Simulation summary

crystal; space group; system; method; remark; result; measured
BaMg2LaCo; P4/mmm; neutral La vacancy (VLa), 30-atom supercell, elemental reference states; DFT (r2SCAN); -; E_form 2.10 eV; -
W2Fe3Al2; R3m; Mn substituting for Fe (site 1 of 3), 1 in 12; DFT (PBEsol); doubtful; "total spin moment per cell 0.146 μB; max. atomic spin moment ms 0.050 μB"; -
CaCoOS; Cmc21; neutral native Co interstitial (Co_i), 32-atom supercell; r²SCAN+rVV10; -; "total spin moment per cell 3 μB; max. atomic spin moment ms 2.267 μB"; -
M'-type yttrium orthotantalate; -; -; TASK; -; "calculated largest energy gap near the Fermi level 5.183 eV; calculated energy separation between the highest filled and lowest empty states 5.183 eV"; optical gap = 5.1 eV (at an unstated temperature, from absorption and luminescence, on a powder)
Mn3Co2Te6; R-3; -; DFT (PBEsol); -; "c13 49.63 GPa; c33 111.7 GPa; c44 48.24 GPa; maximum zone-centre phonon frequency ω_max of the modelled cell 214.7 cm^-1; max. atomic spin moment ms 3.224 μB; mixing energy relative to Co5Te6 and Mn5Te6 in the R-3 structure 13.10 meV/atom"; -
GdRu2Si2; I4/mmm; substitutional Ga on the Si site (GaSi), doped with 10% gallium; DFT (PBEsol); -; "electronic density of states near the Fermi level (within about 0.4 eV) 0.565 states/eV per atom; spin polarisation near the Fermi level -6.53 %; total spin moment per cell 35.72 μB; max. atomic spin moment ms 7.026 μB"; -
RuCo8S8; I4/mmm; -; mBEEF; -; electronic density of states near the Fermi level (within about 0.4 eV) 0.485 states/eV per atom; -
SnGe3; Imm2; (110) surface plane, 11.9 Å film with H-terminated surfaces; DFT (LDA); -; ionization potential 4.21 eV; -
CaMg6Zn6; P6/mmm; neutral Mg vacancy (VMg) (12-fold site), 39-atom supercell, elemental reference states; hybrid DFT (HSE06); doubtful: it includes the strain energy of another functional's geometry; E_form 0.47 eV; -
SrPb4Se5; Immm; (010) surface plane, slab thickness = 6.1 Å; DFT (r2SCAN); -; γ_surf 0.21 J/m^2; -
LaYZn2In2; P-3m1; -; DFT (r2SCAN); -; volume per atom 24.3 Å³/atom; -
Ni3Ag5Au4In4; P-43m; -; hybrid DFT (HSE06); doubtful: it includes the strain energy of another functional's geometry; formation energy from the elements -0.05 eV/atom; -
yttrium orthoniobate; P2/c; (010) surface plane, slab thickness = 10.8 Å; hybrid DFT (HSE06); -; ionization potential 8.12 eV; -
AgNCO; Cmcm; Si substituting for O, 8.33% Si; r²SCAN+rVV10; -; "total spin moment per cell 2 μB; max. atomic spin moment ms 0.168 μB"; -
La2IrNi4Sb3; P-4m2; neutral Ni vacancy (VNi) (site 1 of 3), 30-atom supercell; PBEsol+DMFT; -; "largest persistent d-electron local moment in the paramagnet 0.144 μB; max. instantaneous d moment 1.006 μB"; -
RuAl2; I4/mmm; substitutional Ag on the Al site (AgAl), 1-in-18 replacement; DFT (r2SCAN); doubtful; substitution energy E_sub 2.13 eV; -
Ta5Ga2C3; R-3m; -; OFR2; -; electronic density of states near the Fermi level (within about 0.4 eV) 0.277 states/eV per atom; -
Sc3Ru2Pt; -; thin (101)-oriented layer, t_film ≈ 12 Å, surface ∥ parent {310}_cubic; DFT (PBEsol); -; electronic density of states near the Fermi level (within about 0.2 eV) 0.505 states/eV per atom; -
HfWO5; Pm; neutral O vacancy (VO) (site 5 of 10), 28-atom supercell, elemental reference states; DFT (r2SCAN); -; E_form 4.16 eV; -
Ni3Ge2; R-3m; (0001) surface plane, slab thickness = 12.2 Å; r²SCAN+rVV10; -; vacuum work function 4.80 eV; -
Ga5P2As2Sb; C2; -; DFT (PBEsol); -; K0 71 GPa; -
RhNbSe2Te2; Pm; substitutional Cl on the Se site (ClSe) (next to 2 Nb and 1 Rh), 1-in-8 replacement; DFT (r2SCAN); doubtful: it includes the strain energy of another functional's geometry; substitution energy E_sub -0.10 eV; -
ScRh2PtB; P2/m; Zn substituting for Pt, 1 in 6; DFT (PBEsol); -; substitution energy E_sub 1.65 eV; -
Ti2TaB6; P-31m; neutral H interstitial (H_i), 27-atom supercell, elemental reference states; optB88-vdW; doubtful: it includes the strain energy of another functional's geometry; E_form 2.02 eV; -
iron(III) arsenate; Pmn21; (100) surface plane, slab thickness = 11.6 Å; hybrid DFT (HSE06); not the ground state; calculated VBM–CBM gap 2.97 eV; -
Sr3Ni4Sb4; I-42m; substitutional Ca on the Sr site (CaSr), 1-in-9 replacement; r²SCAN+rVV10; -; electronic density of states near the Fermi level (within about 0.4 eV) 0.611 states/eV per atom; -
chalcopyrite MgSiP2; I-42d; Re substituting for Mg, 6.25% Re; hybrid DFT (HSE06); -; "total spin moment per cell 1 μB; max. atomic spin moment ms 0.512 μB"; -
Mg2Y3CrS8; R-3m; substitutional Br on the S site (BrS) (next to 1 Mg and 3 Y), 1-in-16 replacement; r²SCAN+rVV10; -; "total spin moment per cell 7 μB; max. atomic spin moment ms 3.367 μB"; -
Ti4C3O; Cmmm; neutral C vacancy (site 2 of 2), 32-atom cell; HSEsol; -; electronic density of states near the Fermi level (within about 0.4 eV) 0.259 states/eV per atom; -
MnAu2Ag; I-4m2; Pd substituting for Ag, 1 in 9; PET-OMat-S (machine-learned potential); -; substitution energy E_sub -0.62 eV; -
Ti2NbRu3; P4/mmm; (110) surface plane, slab thickness = 8.7 Å; hybrid DFT (HSE06); -; vacuum work function 4.61 eV; -
cotunnite hafnium dioxide; -; -; DFT (r2SCAN); -; "a 5.541 Å; lattice constant b 3.317 Å; c-axis lattice parameter 6.468 Å"; -